Task: estimate the PBEsol result for VFeNi<sub>2</sub> (P4/mmm, No. 123) ((001) in-plane biaxial strain of -0.5%) (remark: doubtful).
Answer: mean atomic volume 10.8 Å^3/atom

Task: estimate the r2SCAN result for LiLuNiSn (F-43m, No. 216).
Answer: effective mass of electrons 0.64 mₑ

Task: estimate the HSEsol+SOC result for VMoWReSe<sub>8</sub> (Pmm2, No. 25).
Answer: theoretical electronic band gap 0.00 eV

Task: estimate the PBEsol result for ScNb<sub>2</sub>O<sub>6</sub> (P-1, No. 2).
Answer: N(E) within ~0.4 eV of E<sub>F</sub> 0.389 states/eV per atom and total energy with respect to the P21/c-ordered phase 8.097 meV atom⁻¹

Q: What does HSE06 give for MnPtSe4 (C2/m)?
A: The theoretical electronic band gap is 0.00 eV.

Q: What does r²SCAN+SOC give for Hf<sub>2</sub>CrNi (P4/mmm, No. 123) (lattice fixed to that of Hf<sub>2</sub>CrPt) (remark: doubtful)?
A: The total magnetic moment per atom is 0.36 Bohr magnetons per atom.

Task: estimate the r2SCAN result for Ta<sub>2</sub>Co<sub>6</sub>B (Fm-3m, No. 225) (NSP calculation).
Answer: N(E) within ~0.2 eV of E<sub>F</sub> 0.761 states/eV per atom

Task: estimate the MACE-MPA-0 (machine-learned potential) result for ErSb<sub>2</sub>O<sub>4</sub>Cl (P4/mmm, No. 123).
Answer: mean atomic volume 15.4 Å^3/atom

Q: What does HSE06+D3(BJ) give for RuAu2O5 (I4mm) (on the lattice of RuCu2O5)?
A: The theoretical electronic band gap is 0.00 eV.

Task: estimate the SG4 result for CsVN<sub>2</sub> (Fd-3m, No. 227).
Answer: Hill-averaged shear modulus G<sub>H</sub> 45.16 GPa, E<sub>Hill</sub> 119.4 GPa, C<sub>11</sub> 152.4 GPa, C<sub>12</sub> 91.57 GPa and C<sub>44</sub> 58.87 GPa

Q: What does PET-OMat-S (machine-learned potential) give for La3Ru2Ge3 (C2/m)?
A: The E<sub>form</sub> is -0.60 eV/atom.

Task: estimate the r2SCAN result for Fe<sub>2</sub>Co<sub>2</sub>Al<sub>3</sub>Si (P4/mmm, No. 123) (+2% [001] uniaxial strain).
Answer: N(E) within ~0.2 eV of E<sub>F</sub> 0.602 states/eV per atom, near-E<sub>F</sub> spin polarization -37.42 % and maximum local spin moment 0.537 Bohr magnetons

Q: What does PBEsol give for Mg5HgO6 (C2/m)?
A: The effective mass of electrons is 0.29 mₑ.

Q: What does PBEsol give for wadsleyite (Mg<sub>2</sub>SiO<sub>4</sub>)?
A: The mean atomic volume is 9.7 Å^3/atom.
In the lab, it shows a volume of 9.61 Å³/atom (diffraction).

Task: estimate the PET-MAD-S 1.6 (machine-learned potential) result for Zr3Ti5Si8 (Pm).
Answer: E<sub>form</sub> -0.85 eV/atom

Task: estimate the HSE06 result for Lu<sub>4</sub>ZrSn<sub>3</sub>O<sub>14</sub> (R-3m, No. 166).
Answer: theoretical electronic band gap 4.79 eV

Task: estimate the PBEsol result for YSc<sub>3</sub>BN<sub>5</sub> (Imm2, No. 44).
Answer: E<sub>form</sub> -1.25 eV/atom

Task: estimate the r2SCAN result for ordered InTe<sub>0.5</sub>S<sub>0.5</sub> (P4/mmm, No. 123).
Answer: E<sub>form</sub> -0.40 eV/atom

Q: What does PBEsol give for ZnAlSbSe (R3m, No. 160)?
A: The lowest q = 0 optical phonon frequency ν<sub>opt</sub> (minus sign if imaginary) is 46.05 cm-1.

Task: estimate the r²SCAN0 result for C<sub>16</sub>H<sub>10</sub>HgN<sub>4</sub>O<sub>2</sub> (P-1, No. 2).
Answer: theoretical direct band gap 3.716 eV

Task: estimate the r²SCAN+rVV10 result for WVSSe<sub>2</sub>Te (P3m1, No. 156).
Answer: E<sub>form</sub> -0.63 eV/atom

Q: What does DD-RSH-CAM give for C<sub>4</sub>H<sub>6</sub>N<sub>6</sub>O<sub>3</sub> (C2/c, No. 15) (under 4 GPa)?
A: The theoretical direct band gap is 5.086 eV.

Q: What does r2SCAN give for La<sub>4</sub>AsPTe<sub>2</sub> (Pmm2, No. 25)?
A: The unit-cell parameter a is 4.395 Å, the unit cell dimension b is 6.320 Å, the unit-cell parameter c is 9.076 Å, the D<sub>calc</sub> is 6.038 g/cm^3, the ⟨d<sub>NN</sub>⟩ is 3.037 Å and the shortest As–X distance (X in the first shell) is 3.001 Å.

Task: estimate the BLYP result for Mo<sub>2</sub>NiCo (P4/mmm, No. 123) (remark: doubtful).
Answer: N(E) within ~0.2 eV of E<sub>F</sub> 0.918 states/eV per atom and average band velocity magnitude at E<sub>F</sub> 3.263 10⁵ m/s